Q: What does DFT (LDA) give for SiGe (space group P3m1)?
A: The volume is 20.6 Å³ per atom.

Q: What does DFT-PBEsol give for Sc3Co2Zn (space group P4/mmm) (spins ferromagnetic)?
A: The volume is 15.7 Å³ per atom.

Q: What does DFT-r2SCAN give for Lu4AgLi3S8 (space group P-3m1)?
A: The calculated band gap is 1.88 eV.

Q: What does DFT-PBEsol give for Mn6S4SeTe (space group Cm) (+1.5% uniaxial strain along [001]) (remark: not the ground state)?
A: The volume is 22.3 Å³ per atom.

Task: estimate the rev-vdW-DF2 result for Sn3MgO4 (space group P4mm).
Answer: lattice constant a 3.870 Å, lattice constant c 9.576 Å, density 5.147 g/cm³ and mean distance to the nearest neighbour 2.147 Å

Q: What does HISS give for C4H5BrClN3 (space group P-1) (+1.5% biaxial strain in the (001) plane)?
A: The calculated smallest direct gap is 4.007 eV and the hole mass (harmonic mean over directions) is 1.941 m_e.

Q: What does DFT (LDA) give for ZnHgMgSe3 (space group P63mc) (at 6 GPa)?
A: The volume is 23.4 Å³ per atom.

Task: estimate the DFT-PBEsol result for Al5FeMn4 (space group P4/mmm).
Answer: energy of formation -0.26 eV per atom

Task: estimate the PET-OMat-S (machine-learned potential) result for IrRu4V5 (space group P4/mmm).
Answer: lowest optical phonon at the zone centre (negative if imaginary) 42.88 cm⁻¹

Q: What does MACE-MPA-0 (machine-learned potential) give for AgMnTiS4 (space group Imma)?
A: The volume is 19.8 Å³ per atom.

Q: What does PBEsol+U+SOC give for ULi3O4 (space group Pmmm) (remark: doubtful: it includes the strain energy of another functional's geometry)?
A: The energy relative to the I4/mmm order is 177.5 meV/atom.

Q: What does MACE-MPA-0+D3(BJ) (machine-learned potential) give for ordered BaZr0.5Ti0.5O3 (space group P4/mmm)?
A: The volume is 14.1 Å³ per atom.

Task: estimate the r2SCAN+D3(BJ) result for Hf4TiS5Se5 (space group P3m1) (-1% biaxial strain in the (0001) plane).
Answer: volume 22.8 Å³ per atom

Q: What does MACE-MPA-0 (machine-learned potential) give for HfMgO3 (space group P4mm) (remark: doubtful: it relaxed to a cell whose proportions differ from the given one's by over 8%)?
A: The volume is 14.8 Å³ per atom.

Task: estimate the DFT-r2SCAN result for AlFe8 (space group I4/mmm).
Answer: net moment 2.28 μB per atom

Q: What does HSEsol give for Ti2ZrGeO8 (space group Cm) (at 5 GPa)?
A: The calculated band gap is 4.05 eV.

Task: estimate the evGW0@PBEsol result for ordered LaSbO2I1.5Br0.5 (space group I4mm).
Answer: calculated smallest direct gap 2.913 eV

Q: What does r2SCAN+rVV10 give for HfRuBr6 (space group P-31m)?
A: The volume is 28.4 Å³ per atom.

Q: What does optB88-vdW give for B6Bi (space group R-3m)?
A: The calculated smallest direct gap is 1.246 eV.

In the lab, C6H2Cl2O4 (P21/c) shows a volume of 12.31 Å³/atom (100 K, diffraction).
Task: estimate the rVV10 result for C6H2Cl2O4 (space group P21/c).
Answer: volume 12.1 Å³ per atom

Task: estimate the DFT-r2SCAN result for WCuBa2O6 (space group I4/mmm).
Answer: density 7.593 g/cm³, mean distance to the nearest neighbour 2.108 Å, lattice constant a 5.556 Å, lattice constant c 8.756 Å and mean distance from the Ba site to its 7 nearest neighbours 2.855 Å

Experimentally, AlMnGe (P4/nmm) has an ordered moment of 1.4 μB (powder, for Mn, neutron diffraction).
Task: estimate the DFT-HSE06 result for AlMnGe (space group Pmmn) (spins 90° spiral).
Answer: density of states within about 0.4 eV of the Fermi level 0.366 states/eV per atom and largest spin moment on one atom 3.271 μB

Q: What does DFT-PBEsol give for BiRu2BaP (space group I4mm)?
A: The calculated band gap is 0.00 eV.

Q: What does PBEsol+SOC give for Fe3Si2 (space group R-3m)?
A: The density of states within about 0.2 eV of the Fermi level is 0.736 states/eV per atom, the largest spin moment on one atom is 1.571 μB and the largest orbital moment on one atom, in size is 0.047 μB.

Q: What does MACE-MPA-0 (machine-learned potential) give for CoTaScSi2 (space group C2/m) (-1% biaxial strain in the (010) plane)?
A: The volume is 14.7 Å³ per atom.

Task: estimate the DFT-PBEsol result for Zr3As4 (space group I-43d).
Answer: density of states within about 0.4 eV of the Fermi level 0.263 states/eV per atom

Q: What does DFT (LDA) give for HgTe (space group P63/mmc) (remark: doubtful)?
A: The mean Fermi velocity is 3.677 10⁵ m/s.

Q: What does DFT-PBEsol give for CuMgSTe (space group P4/mmm) (at 4.5 GPa) (remark: doubtful)?
A: The reflectance at 589 nm is 14.45 %.

Task: estimate the r2SCAN+rVV10 result for VMo2TaTe8 (space group P3m1).
Answer: density 7.573 g/cm³, mean distance to the nearest neighbour 2.741 Å, lattice constant a 3.601 Å, lattice constant c 28.20 Å and mean distance from the Te site to its 3 nearest neighbours 2.741 Å

Task: estimate the DFT-PBEsol result for Cr4WZr (space group Pmma).
Answer: energy of formation 0.03 eV per atom

Task: estimate the DFT-HSE06 result for Zn2HgSnS4 (space group I-42m) (-3% biaxial strain in the (001) plane, other dimensions held).
Answer: mean distance to the nearest neighbour 2.403 Å, shortest distance from Zn to its first shell of neighbours 2.330 Å and longest distance from Zn to its first shell of neighbours 2.330 Å

Task: estimate the DFT-r2SCAN result for AlHf2 (space group I4/mmm).
Answer: density of states within about 0.2 eV of the Fermi level 0.365 states/eV per atom, mean Fermi velocity 6.079 10⁵ m/s, shear modulus (Hill average) 53.15 GPa, Young's modulus (Hill average) 138.7 GPa, elastic constant C11 151.0 GPa and elastic constant C12 94.45 GPa